PBE gives olivine-type SnMg2S4 (+2.4% uniaxial deformation along [010]) a directionally averaged hole effective mass (harmonic mean) of 0.742 m_e, a ΔE vs. the undeformed cell of 2.348 meV/atom and a stress along the uniaxial loading direction (positive for tension) of 1.425 GPa.
HSE06 predicts that a 2D slab of MoWO6 has a computed E_g^dir of 3.529 eV.
PBE gives Au2Ag2PF [No. 99] (at 10 GPa) a computed VBM–CBM gap of 0.00 eV.
HSE06@PBE predicts that zinc gallium sulfide (ZnGa2S4) [No. 39] has a computed VBM–CBM gap of 2.90 eV.
PBE gives MnCr2P3 [No. 164] (keeping the Cr2MnAs3 lattice) a DOS within ~0.4 eV of E_F of 0.696 states/eV per atom, a spin polarization around the Fermi energy of 14.75 % and a maximum site-projected spin moment of 2.686 μ_B.
In the lab, TaCo2 (Fd-3m) shows a volume of 12.59 Å³/atom (diffraction). LDA predicts that TaCo2 [Fd-3m] (remark: doubtful) has an average volume per atom of 11.9 Å³ per atom.
When Ge (Fd-3m) is measured, the volume is 22.64 Å³/atom (298 K, diffraction). PET-OMat-S (machine-learned potential) predicts that diamond-cubic Ge [Fd-3m] has an average volume per atom of 24.0 Å³ per atom.
PBEsol predicts that TiZrSi2 [No. 6] has a formation energy of -0.91 eV/atom.
PBE predicts that Nb3Ta3Si4 [No. 38] (ε_biax = +1.6% in the (001) plane) has a unit cell dimension a of 3.577 angstrom, a unit-cell parameter b of 9.682 angstrom, a c lattice constant of 9.407 angstrom, a calculated density of 9.521 g/cc, an average nearest-neighbour interatomic distance of 2.558 angstrom and a minimum first-shell coordination distance d_min of Ta of 2.608 angstrom.
LDA predicts that MoTiS2Se2 [No. 156] (ε_biax = +3% in the (0001) plane) (remark: doubtful) has a DOS within ~0.2 eV of E_F of 0.269 states/eV per atom.
PBE predicts that PbScY [No. 139] (ε_biax = -0.75% in the (001) plane) has a unit cell dimension a of 4.460 angstrom, a c lattice constant of 16.41 angstrom, a calculated density of 6.941 g/cc, an average nearest-neighbour interatomic distance of 3.141 angstrom, a minimum first-shell coordination distance d_min of Y of 3.198 angstrom and a longest Y bond length in the first coordination shell of 3.607 angstrom.
Measurements on unstrained PdCoO2 (delafossite 3R, R-3m) find a = 2.831, c = 17.746 Å (hexagonal setting, powder X-ray diffraction). PBE gives delafossite PdCoO2 [R-3m] (+1.2% uniaxial strain along [11-20]) a unit cell dimension a of 2.861 angstrom, a c lattice constant of 17.81 angstrom, a calculated density of 7.724 g/cc, an average nearest-neighbour interatomic distance of 1.934 angstrom, a minimum first-shell coordination distance d_min of Pd of 2.011 angstrom and a longest Pd bond length in the first coordination shell of 2.011 angstrom.